At the PBEsol, at 300 K with vibrations level, CaFe2O4-type MgAl₂O₄ shows a PBEsol volume at room temperature including vibrational effects of 8.74 Å3/atom. In the lab, MgAl2O4 (Fd-3m) shows a volume of 9.42 Å³/atom (diffraction).

At the PBEsol, at 300 K with vibrations level, Ni₃In intermetallic in No. 194 shows a PBEsol volume at room temperature including vibrational effects of 12.66 Å3/atom.

According to PBEsol, at 300 K with vibrations, B20 FeSi has a PBEsol volume at room temperature including vibrational effects of 10.77 Å3/atom.